We ran PET-MAD-S 1.6 (machine-learned potential) on rock-salt sodium bromide ((110) plane strained biaxially by -1%) and found that its energy relative to the unstrained cell is 0.750 meV/atom and its mean in-plane stress, positive in tension is -0.458 GPa.
When calcium oxide (uniaxial [111] strain of -1.6%) is calculated with rev-vdW-DF2, the volume is 13.9 Å³ per atom. In the lab, unstrained CaO (Fm-3m) shows a volume of 13.97 Å³/atom (293 K, diffraction).
When SnNaSi [P4/nmm] is calculated with r2SCAN, the formation energy is 0.11 eV per atom.
When NaNCO [R3m] is calculated with PBEsol, the lowest optical phonon at the zone centre (negative if imaginary) is 118.5 cm⁻¹.
When hcp thallium is calculated with PBE, the volume is 31.1 Å³ per atom. Experimentally, Tl (P63/mmc) has a volume of 28.04 Å³/atom (5 K, diffraction).
When NbZrC₂ [P4/mmm] is calculated with PBEsol, the bulk modulus is 276 GPa.
When breithauptite (NiSb) [P63/mmc] is calculated with PBE, the volume is 17.6 Å³ per atom. Experiment gives NiSb (P63/mmc) a volume of 17.22 Å³/atom (diffraction).
We ran PET-OMAD-S (machine-learned potential) on β-Sn [I41/amd] (-2.4% biaxial strain in the (001) plane, other dimensions held) and found that its energy relative to the unstrained cell is 14.34 meV/atom and its mean in-plane stress, positive in tension is -3.858 GPa.
We ran PBEsol on zinc-blende MgSe [F-43m] and found that its volume is 26.2 Å³ per atom.
When titanium orthosilicate [I-4m2] is calculated with PBEsol, the elastic Debye temperature is 456.3 K.
When wurtzite silver iodide (under an applied pressure of 1 GPa) is calculated with PBEsol, the bulk modulus is 39 GPa. Experiment gives AgI (B4, P63mc) at ambient pressure a bulk modulus of 24 GPa (295 K).
We ran PBEsol on magnesium oxide ([001]–[110] shear strain: +1.5%) and found that its bulk modulus is 157 GPa. When unstrained MgO (Fm-3m) is measured, the bulk modulus is 162.8 GPa (single crystal, adiabatic, ultrasonic).
When Ca₄SeS₃ [Pm-3m] is calculated with PBEsol, the density is 3.006 g/cm³, the mean distance to the nearest neighbour is 2.851 Å, the lattice constant a is 5.701 Å, the mean distance from S to its 6 nearest neighbours is 2.851 Å and the mean distance from Se to its 6 nearest neighbours is 2.851 Å.
When Ta [Im-3m] (+1% biaxial strain in the (001) plane, other dimensions held) is calculated with spline MEAM (force field), the energy relative to the unstrained cell is 5.340 meV/atom and the mean in-plane stress, positive in tension is 4.499 GPa.
We ran r2SCAN on AlPt [R-3m] and found that its lowest optical phonon at the zone centre (negative if imaginary) is 164.6 cm⁻¹.
We ran PBEsol on AlBP₂ [P3m1] (uniaxial [1-100] strain of -3%) and found that its transverse speed of sound in a polycrystal is 5.067 km/s and its elastic Debye temperature is 672.1 K.
When rock-salt LaS [Fm-3m] (-2.4% biaxial strain in the (001) plane, other dimensions held) is calculated with r2SCAN, the resistivity times mean free path, ρλ (in the basal plane) is 10.76 10⁻¹⁶ Ω m², the resistivity times mean free path, ρλ (along c) is 11.74 10⁻¹⁶ Ω m², the energy relative to the unstrained cell is 22.93 meV/atom and the mean in-plane stress, positive in tension is -6.427 GPa.
We ran PET-OMat-S+D3(BJ) (machine-learned potential) on CuScS₂ [P3m1] (uniaxial [0001] strain of +0.8%) and found that its mean lattice thermal conductivity at 300 K is 4.853 W/(m K), its lattice thermal conductivity across the c axis at 300 K is 5.367 W/(m K), its lattice thermal conductivity along the c axis at 300 K is 3.825 W/(m K) and its mean lattice thermal conductivity at 300 K with a single isotope of each element is 4.877 W/(m K).
We ran GW (G₀W₀@PBE) on GaYN₂ [P-4m2] and found that its calculated band gap is 1.24 eV.
We ran HSE06@PBE on zinc-blende cadmium selenide [F-43m] (-2.4% axial strain along [001] at fixed cross-section) and found that its calculated smallest direct gap is 1.382 eV. In experiments on unstrained CdSe (zincblende, F-43m), the band gap is 1.7 eV (300 K).
When wurtzite ZnO [P63mc] (at 2.5 GPa) is calculated with PBEsol (remark: without LO-TO splitting), the highest zone-center phonon frequency is 544 cm⁻¹. As measured, ZnO (P63mc) has a highest zone-centre phonon of 552 cm⁻¹ (the silent B1 mode, at 10 K, by inelastic neutron scattering, on a single crystal).
We ran PBEsol on In2AlAs2Sb [I-4m2] and found that its shear modulus (Hill average) is 25.89 GPa, its Young's modulus (Hill average) is 67.02 GPa, its elastic constant C11 is 95.24 GPa, its elastic constant C12 is 28.56 GPa, its elastic constant C13 is 42.34 GPa and its elastic constant C33 is 72.73 GPa.
We ran r2SCAN on θ-tantalum nitride [P-6m2] (uniaxial [0001] strain of +4.5%) and found that its volume is 11.1 Å³ per atom. As measured, unstrained TaN (P-6m2) has a volume of 10.78 Å³/atom (diffraction).
When GaHf₂ [I4/mcm] is calculated with PBEsol, the lowest optical phonon at the zone centre (negative if imaginary) is 79.25 cm⁻¹.